- tetragonal Zr2GeAs3 (space group P-4m2): r²SCAN average volume per atom 19.1 Å3/atom
- orthorhombic Ag12Sn3Sb (space group Fmm2): PET-MAD-S 1.6 (machine-learned potential) average volume per atom 19.0 Å3/atom
- hexagonal barium digermanide (space group P6/mmm), constrained to the BaSi2 lattice: rVV10+SOC N(E) within ~0.2 eV of E_F 0.576 states/eV per atom, ⟨v_F⟩ 5.306 10⁵ m/s
- V2Pb (space group I4/mmm): vdW-DF-C09 average volume per atom 16.5 Å3/atom
- cubic lead zirconate (space group Pm-3m): GGA-PBEsol average volume per atom 14.2 Å3/atom; vs experiment: PbZrO3 (Pbam): volume = 14.25 Å³/atom (300 K, diffraction)
- orthorhombic tridymite (silica) (space group C2221): WC (remark: doubtful) harmonic average of the effective mass of holes over crystal directions 2.540 m₀
- hexagonal LaRhP (space group P63/mmc): PET-OMAD-S (machine-learned potential) enthalpy of formation -1.26 eV per atom
- rhombohedral potassium lanthanum sulfide (space group R-3m): GGA-PBEsol unit cell dimension a 4.243 Å, c lattice constant 21.68 Å, mass density 3.568 g/cc, average nearest-neighbor distance 2.966 Å; vs experiment: a = 4.265, c = 21.929 Å (300 K, diffraction)
- rhombohedral TiVCN (space group R3m): GGA-PBEsol average volume per atom 9.1 Å3/atom
- triclinic C6H14P4O4Te2 (space group P-1), ε_biax = +1.2% in the (001) plane: rVV10 effective mass of electrons 0.97 m₀
- orthorhombic LaZrNO2 (space group I212121): r²SCAN longest O–neighbour distance in the first coordination sphere 2.425 Å
- tetragonal Cu2Al5 (space group I4/mmm), ε_biax = -2.25% in the (100) plane: EAM (force field) E(ε) − E(0) 9.969 meV per atom, ⟨σ_∥⟩ (tension positive) -4.927 GPa
- trigonal CaRhO6Br (space group P312), ε_biax = +2.4% in the (0001) plane: GGA-PBEsol E(ε) − E(0) 11.62 meV per atom, ⟨σ_∥⟩ (tension positive) 6.159 GPa
- LiRuC2O6 (space group R-3): HSE (remark: without LO-TO splitting) top zone-centre optical mode 1421 1/cm
- monoclinic MgCd3Zn2Se6 (space group Cm), ε_biax = -1.5% in the (001) plane: PET-OMat-S (machine-learned potential) average volume per atom 26.8 Å3/atom
- monoclinic Na2AlNiO4 (space group P2/m): MACE-MPA-0 (machine-learned potential) (remark: not the ground state) shear modulus (VRH average) 65.52 GPa, VRH Young's modulus 162.6 GPa, maximum phonon frequency at Γ (simulation cell) 545.5 1/cm, Hill-averaged Poisson ratio 0.241, v_L (polycrystal) 6.901 km/s, transverse elastic wave velocity in the polycrystal 4.030 km/s
- BaCaHf2O6 (space group Pmm2): r²SCAN average volume per atom 14.1 Å3/atom
- FeTi2Si2 (space group Immm): GGA-PBEsol calculated VBM–CBM gap 0.00 eV
- rhombohedral Hf2InN (space group R-3m), under uniaxial strain of -1% in the [11-20] direction: MS1 (remark: doubtful) ⟨v_F⟩ 4.816 10⁵ m/s
- RbCdCl2Br (space group P4/mmm): r²SCAN K_0 34 GPa
- Li3MoO3H3 (space group R3): r²SCAN (remark: doubtful) harmonic average of the effective mass of holes over crystal directions 3.319 m₀
- rhombohedral Ti2CoNiSi2 (space group R3m), ε_biax = +2% in the (0001) plane: r2SCAN+rVV10 (remark: doubtful: the average over energy may be far from the value at the Fermi level itself, and can even change the other way) N(E) within ~0.2 eV of E_F 0.651 states/eV per atom
- monoclinic Cu3AgZn2Si2Te8 (space group C2), ε_biax = +1% in the (010) plane: GGA-PBEsol onset energy of strong light absorption (abs. coeff. 10/μm) 1.179 eV, reflectance R at λ = 589 nm 32.68 %, 589 nm refractive index 3.467, Im(ñ) at 589 nm 0.804, 193 nm refractive index 1.411, Im(ñ) at 193 nm 2.247
- tetragonal MnFe2MgN (space group P4/mmm): LDA (remark: doubtful) transverse elastic wave velocity in the polycrystal 4.495 km/s, Debye temperature from elastic constants 685.4 K
- Pb2SnCd2Se5 (space group I4mm): GGA-PBEsol average volume per atom 25.7 Å3/atom
- 2H-NbS2 (space group P63/mmc), -0.75% uniaxial strain along [1-100]: r2SCAN+D3(BJ) unit cell dimension a 3.314 Å, c lattice constant 11.94 Å, mass density 4.567 g/cc, average nearest-neighbor distance 2.465 Å, minimum first-shell distance around S 2.465 Å, longest S–neighbour distance in the first coordination sphere 2.470 Å; vs experiment: unstrained NbS2 (P63/mmc): a = 3.33, c = 11.95 Å (X-ray diffraction); unstrained NbS2 (hexagonal, P63/mmc): density = 4.41 g/cm³
- cubic RbBaHgBi (space group F-43m): HSE enthalpy of formation -0.66 eV per atom
- trigonal ordered Ga0.5Al0.5Se0.875S0.125 (space group P3m1), ε_biax = +4.5% in the (0001) plane: rVV10 E(ε) − E(0) 30.13 meV per atom, ⟨σ_∥⟩ (tension positive) 3.892 GPa
- monoclinic ordered SrZr0.5Hf0.5O3 (space group C2/m): SOGGA11 enthalpy of formation -2.93 eV per atom
- cubic Ba2SnTiO6 (space group Fm-3m): r²SCAN mass density 6.635 g/cc, average nearest-neighbor distance 2.173 Å, unit cell dimension a 8.132 Å, minimum nearest-neighbour distance for Sn 2.081 Å
- AlB5N5Sb (space group P-6m2): rev-vdW-DF2 enthalpy of formation 2.27 eV per atom
- monoclinic Ga2SnGeO7 (space group Cm), constrained to the In2SnGeO7 lattice: r2SCANh calculated VBM–CBM gap 2.54 eV